First-principles data

| crystal | symmetry | case | theory | remark | result | measured |
|---|---|---|---|---|---|---|
| MgMnRh2 | Fm-3m | - | HSE | not the ground state | N(E) within ~0.2 eV of EF 0.420 states/eV per atom; electron spin polarization in an energy window around EF 18.38 %; maximum spin magnetic moment on a single atom 4.209 μ_B | - |
| Li2O7Si3 | Pbcm | uniaxial strain ε = -0.8% along [100] | HSE | - | electron effective mass 0.54 m_0 | - |
| TaTe6Zr2 | C2/m | +3% [100]/[010] shear strain | r2SCAN+D3(BJ) | - | N(E) within ~0.2 eV of EF 0.432 states/eV per atom; strain energy 1.979 meV atom⁻¹; shear component of the stress tensor 0.714 GPa | - |
| Ga2Sb2Se3Te3 | P2/m | - | rVV10 | without LO-TO splitting | ω_max(Γ) 185 cm⁻¹ | - |
| TaW4Co4 | I4/mmm | on the lattice of TaW4Mo4 | r²SCAN | - | elastic tensor component C13 93.81 GPa; elastic tensor component C33 243.3 GPa; elastic tensor component C44 82.35 GPa; maximum spin magnetic moment on a single atom 1.957 μ_B; Poisson's ratio νH in the Hill approximation 0.303; speed of sound (longitudinal, polycrystalline) 3.928 km/s | - |
| InMgPd6 | P4/mmm | - | HSE | - | cell volume per atom 15.7 Å^3/atom | - |
| Pd3Pt3W2 | C222 | - | r²SCAN | - | reflectance R at λ = 589 nm 57.63 %; n(589 nm) 4.759; extinction coefficient at 589 nm 3.430; n(193 nm) 1.055; extinction coefficient at 193 nm 2.102 | - |
| Sb2GaP2As | I4mm | - | MACE-MPA-0 (machine-learned potential) | - | formation enthalpy 0.07 eV/atom | - |
| L12 FePd3 | Pm-3m | - | GGA-PBEsol | - | N(E) within ~0.2 eV of EF 0.969 states/eV per atom; mean carrier speed at the Fermi energy 2.873 10⁵ m/s; electron spin polarization in an energy window around EF -51.09 %; maximum spin magnetic moment on a single atom 3.248 μ_B | ordered moment = 2.73 μB (ordered AuCu3 type, for Fe) |
| MgCu2Ga | I-4m2 | - | rVV10 | doubtful: it includes the strain energy of another functional's geometry | formation enthalpy -0.06 eV/atom | - |
| Cd2Mg2S5Zn | P1 | ordering with P1 symmetry, 50% of pairs unlike | HSE | - | formation enthalpy -1.10 eV/atom | - |
| Al7P4Sb3 | R3 | biaxial ε∥ = -3%, (11-20) plane | TPSSh | - | theoretical Eg^dir 1.860 eV | - |
| CSe2 | P-3m1 | - | optB88-vdW | - | formation enthalpy 1.37 eV/atom | - |
| O12WY6 | R-3 | +2% [0001] uniaxial strain, lateral dimensions fixed | MACE-MPA-0 (machine-learned potential) | - | strain energy 4.017 meV atom⁻¹; uniaxial normal stress (compression negative) 4.443 GPa | - |
| Al4As3Ga4Sb5 | P3m1 | biaxial ε∥ = -1.5%, (11-20) plane | optPBE-vdW | - | strain energy 4.284 meV atom⁻¹; average in-plane stress (σxx + σyy)/2 (tensile > 0) -1.656 GPa | - |
| Ca2Rh3Zn | R-3m | uniaxial strain ε = +2% along [0001] | PBEsol+SOC | - | N(E) within ~0.2 eV of EF 0.885 states/eV per atom | - |
| HfZrIrCo | F-43m | - | r²SCAN | not the ground state | mass density 12.65 g/cm3; average nearest-neighbor distance 2.810 Å; lattice parameter a 6.491 Å; mean Ir-site bond distance (CN = 8) 2.810 Å | - |
| Al8Au | I4/mmm | +1.5% biaxial strain in (100), no Poisson relaxation | EAM (force field) | - | strain energy 3.850 meV atom⁻¹; average in-plane stress (σxx + σyy)/2 (tensile > 0) 2.288 GPa | - |
| Mn3V | Pm-3m | - | MS-B86bl | - | formation enthalpy 0.21 eV/atom | - |
| Cu7Ni3 | C2/m | - | PET-OMat-S (machine-learned potential) | - | Hill shear modulus 61.21 GPa; Young's modulus (Voigt–Reuss–Hill average) 163.0 GPa; Poisson's ratio νH in the Hill approximation 0.332; speed of sound (longitudinal, polycrystalline) 5.189 km/s; transverse wave speed cT in a polycrystalline solid 2.604 km/s; Debye temperature derived from elastic moduli 386.1 K | - |
| CrS4Se2V2 | P3m1 | biaxial ε∥ = +0.75%, (0001) plane | rev-vdW-DF2 | - | N(E) within ~0.2 eV of EF 0.490 states/eV per atom; electron spin polarization in an energy window around EF -35.53 %; maximum spin magnetic moment on a single atom 0.708 μ_B; strain energy 1.136 meV atom⁻¹; average in-plane stress (σxx + σyy)/2 (tensile > 0) 1.505 GPa | - |
| AuCuO4Sr2 | C2/m | - | HSE | doubtful: two programs disagree under PBEsol | electron effective mass 1.31 m_0 | - |
| SnH2F2 | C2/c | at 2 GPa | r2SCAN+D3(BJ) | doubtful | cell volume per atom 10.6 Å^3/atom | - |
| AgNi2S4 | P2/m | - | PBEsol+DMFT | - | largest long-lived d-shell local moment in the paramagnetic state 0.089 μ_B; maximum equal-time d-shell moment 1.117 μ_B; quasiparticle mass enhancement 1.119 | - |